Crystal & Space group & System & Theory & Mean atomic volume [Å³/atom] & lab value \\
\hline
CdCs$_2$S$_2$ & Ibam & +1.6% biaxial strain in the (010) plane & DFT (LDA) & 33 & - \\
Zn$_2$Ag$_2$Ca & I4/mmm & - & SG4 & 20 & - \\
Ta$_2$ZrHfGe$_2$ & I4mm & +0.5% uniaxial strain along [110] & DFT-r2SCAN & 18 & - \\
WV & Pm$\bar{3}$m & 1 + 1 superlattice & rev-vdW-DF2 & 14 & - \\
TiAg$_3$LiSe$_4$ & P$\bar{4}$3m & - & DFT-r2SCAN & 26 & - \\
rock-salt GeS & Fm$\bar{3}$m & - & DFT-r2SCAN & 20 & GeS (Pnma): volume 20.54 Å³/atom (diffraction) \\
AlMg$_2$NaS$_4$ & I$\bar{4}$2m & -2.4% biaxial strain in the (100) plane & r2SCAN+D3(BJ) & 22 & - \\
Y$_8$Si$_5$C & I$\bar{4}$ & +1.2% biaxial strain in the (001) plane & HSEsol & 23 & - \\